Calculated properties

compound	symmetry	system	lab value	functional	remark	result
Pt2Al3	#164	ε_biaxial = -0.8%, strain plane (0001)	-	r²SCAN	-	density of states within about 0.4 eV of the Fermi level 0.170 states/eV per atom
W2Se3Te	#26	-	-	PET-OMat-S+D3(BJ) (machine-learned potential)	-	lowest optical phonon at the zone centre (negative if imaginary) 20.70 cm⁻¹
Ag2GeS3(100) slab	#36	film 11.7 angstroms in thickness	-	r²SCAN	-	ionization potential 5.78 eV
Si6C5Ge	P1	neutral C vacancy (site 1 of 5), 24-atom cell, from the pure elements	-	LDA	doubtful: it includes the strain energy of another functional's geometry	formation energy 1.25 eV
WSSe	#156	neutral S vacancy (site 4 of 4), vs. pure elements, 36 atoms/cell	-	PBE+D3(BJ)	-	formation energy 3.64 eV
Ga3AsSb2	I-4m2	(100) surface, 8.5 Å film	-	GGA-PBE	-	ionization potential 4.55 eV
alpha-PtO2	#164	ultrathin sheet, 2-layer slab	PtO2 (P-3m1): band gap = 1.3 eV (film, optical)	HSE06@PBE	-	calculated band gap 3.05 eV
MgPbSSe	#160	Sb replacing S, on 1 of 7 sublattice sites	-	PET-OMat-S (machine-learned potential)	-	substitution energy 2.31 eV
BaAsBr	#9	-	-	GGA-PBEsol	-	lattice constant a 9.663 Å; lattice constant b 4.934 Å; lattice constant c 9.640 Å; density 4.870 g/cm³; mean distance to the nearest neighbour 2.918 Å; β of the conventional cell 119.9 °
HfTiGe2O8	Immm	-	-	PBE+U	-	mean electronic relative permittivity 5.224; long-wavelength refractive index (mean over directions) 2.286
PtCu	-	thin (11-20)-oriented layer, t_film ≈ 10 Å, surface ∥ parent {110}_cubic, outermost Cu → Co	-	GGA-PBE	-	work function 4.70 eV
4H-GaSe	-	ultrathin sheet, 1L nanosheet	GaSe (P63mc): band gap = 2.3 eV (film, 3 layers, 77 K, scanning tunnelling spectroscopy)	LDA	-	calculated band gap 1.86 eV
CsSnICl2	#123	-	-	HSE	doubtful: it includes the strain energy of another functional's geometry	energy of mixing from CsSnI3 and CsSnCl3 in the Pm-3m structure 10.98 meV/atom
Ga4Se3S	#156	-	-	HSE06@PBE	-	calculated widest gap near the Fermi level 1.693 eV; calculated gap between filled and empty levels 1.693 eV
Sc2Ni2In	P4/mbm	-	-	GGA-PBEsol	-	formation energy -0.55 eV/atom
Si5Ge3Sn2	R3m	-	-	PET-OMat-S (machine-learned potential)	-	elastic constant C44 34.69 GPa; Poisson's ratio (Hill average) 0.240; Vickers hardness (empirical estimate) 5.816 GPa
W4MoN5	#38	S replacing N (site 3 of 5), with 20% sulfur	-	GGA-PBE	-	lattice constant a 2.901 Å; lattice constant b 2.918 Å; lattice constant c 27.37 Å; mean distance from the doped site to its 6 nearest neighbours 2.622 Å; change in volume per atom 12.01 %
Ir(110) slab	-	film 5.5 angstroms in thickness	-	LDA	doubtful: it includes the strain energy of another functional's geometry	surface energy 3.50 J/m2
NbSe2	-	neutral Se vacancy in a sheet, 36-atom host supercell	-	GGA-PBE	-	work function 5.10 eV
Mo2C	Pbcn	-	formation enthalpy = -52.3 kJ/mol (orthorhombic, 298 K)	PET-OMAD-S (machine-learned potential)	-	formation energy -0.20 eV/atom
Mo2S3Te	-	ultrathin sheet	-	WC	-	hole mass (harmonic mean over directions) 6.215 m_e
Mg2CdO3	Immm	(010) surface, 9.0 Å film	-	PBE0@PBE	-	calculated band gap 3.95 eV
Ru2IrCo	I4/mmm	(100) surface, 3.7 Å film	-	GGA-PBE	-	mean distance to the nearest neighbour 2.441 Å; distance between the film's outermost nuclei 1.717 Å; shortest distance between two atoms 2.428 Å
Zr2CN	P4/mmm	neutral N vacancy, 32-atom cell, from the pure elements	-	GGA-PBEsol	-	formation energy 3.72 eV
MgZnGa4O8	#216	neutral Zn-on-Ga antisite defect, vs. pure elements, 28 atoms/cell	-	PBE+D3	doubtful: it includes the strain energy of another functional's geometry	formation energy 3.07 eV
RbCl	Cmmm	Ba substituting for Rb, under -1.2% of biaxial strain in the (110) plane, 25% Ba	undoped RbCl (Fm-3m): band gap = 8.3 eV	PBE0	doubtful: the moment doesn't fit the electron count, so bands are partly filled on this k-mesh	calculated widest gap near the Fermi level 5.620 eV; calculated gap between filled and empty levels 0.000 eV; net spin moment of the cell 0.778 μB; largest spin moment on one atom 0.112 μB
B2 NiAl(110) slab	#221	film 4.1 angstroms in thickness	-	GGA-PBEsol	-	density of states within about 0.2 eV of the Fermi level 0.740 states/eV per atom
NbSnS2Se2	#8	ultrathin sheet, 1L nanosheet	-	PBE+D3(BJ)	-	mean distance to the nearest neighbour 2.526 Å; height between the outermost atoms 3.082 Å; lattice constant a 3.582 Å; lattice constant b 6.586 Å
rock salt SrS	-	-	band gap = 4.3 eV (face-centred cubic)	r²SCAN0	-	calculated band gap 4.36 eV
InAlSe3	R32	(10-10) surface, 3.9 Å film	-	GGA-PBE	-	electron affinity 4.54 eV
Sb4Se3Te3	C2/m	(010) surface, 6.2 Å film	-	PBE+D3(BJ)	doubtful: it includes the strain energy of another functional's geometry	surface energy 0.71 J/m2
Fe7Co4Ni3	P4/mmm	Cu substituting for Fe (site 3 of 4), 14.3% Cu	-	LDA	-	density of states within about 0.4 eV of the Fermi level 1.070 states/eV per atom; spin polarisation near the Fermi level -57.82 %; net spin moment of the cell 24.22 μB; largest spin moment on one atom 2.649 μB